We ran HSE06 hybrid DFT on chalcopyrite CdGeP2 [I-42d] (-1% biaxial strain in the (110) plane) and found that its calculated band gap Eg is 1.75 eV. In the lab, unstrained CdGeP2 (I-42d) shows a band gap of 1.72 eV. We ran r2SCAN meta-GGA on YCuIn5 [P4/mmm] and found that its lowest zone-center optical phonon frequency (negative if imaginary) is 62.18 cm⁻¹. When MgZnO2 [I41/amd] (-2.25% biaxial strain in the (001) plane) is calculated with DSH, the calculated direct gap Eg,dir is 5.881 eV. Experimentally, MgZnO2 (alloy, P63mc) has a band gap of 4.5 eV (film). When CSi4 [C2/m] is calculated with PET-OMAD-S (machine-learned potential), the average volume per atom is 15.5 A^3/atom. When HfMnCoGe [F-43m] is calculated with GAM, the isotropic shear modulus μ (Hill approximation) is 119.5 GPa, the E_VRH is 296.2 GPa, the C11 is 338.4 GPa, the C12 is 115.2 GPa, the C44 is 125.0 GPa and the Poisson's ratio from the Hill-averaged bulk and shear moduli is 0.240. We ran r2SCAN+SOC on TiNbGe2Si2 [F222] and found that its E_form is -0.43 eV atom⁻¹. We ran DFT (PBEsol) on CsAgAsCl6 [C2] (uniaxial strain ∥ [001]: +0.5%) and found that its energy relative to the unstrained structure is 0.040 meV per atom and its axial stress under uniaxial loading (tensile positive) is 0.042 GPa. We ran r2SCAN meta-GGA on Au3VSSe3 [R3m] and found that its conduction-band effective mass is 1.70 m₀. We ran r2SCAN meta-GGA on Mg5ZnO6 [P-6m2] and found that its calculated band gap Eg is 3.27 eV. When TiHf2Nb3C3 [R3] (at the lattice parameters of TiTa2Nb3C3) is calculated with HSE12, the calculated band gap Eg is 0.00 eV. When PbSi3CGe3 [Amm2] (+1.5% biaxial strain in the (010) plane) is calculated with HSE06 hybrid DFT (remark: without LO-TO splitting), the highest-frequency Γ mode without LO–TO splitting is 631 cm⁻¹. We ran PET-OMat-S (machine-learned potential) on Sc2S [P4/nmm] ((100) plane strained biaxially by +1.5%, remaining dimensions unchanged) and found that its energy relative to the unstrained structure is 4.218 meV per atom and its average of the two in-plane principal stresses (tension taken as positive) is 2.129 GPa. We ran r2SCAN meta-GGA on Ba2CdTe2F2 [P-4m2] (at the lattice parameters of Ba2ZnTe2F2) and found that its calculated band gap Eg is 2.33 eV. When Si4C3Ge [Pmm2] ((001) plane strained biaxially by +2%, remaining dimensions unchanged) is calculated with HSE06 hybrid DFT (remark: doubtful), the energy relative to the unstrained structure is 11.95 meV per atom. When LaScSi [P4/nmm] is calculated with PET-OMAD-S (machine-learned potential), the average volume per atom is 24.3 A^3/atom. We ran LAK on V2SiMoC4 [P3m1] (remark: doubtful: it includes the strain energy of another functional's geometry) and found that its E_form is 0.11 eV atom⁻¹.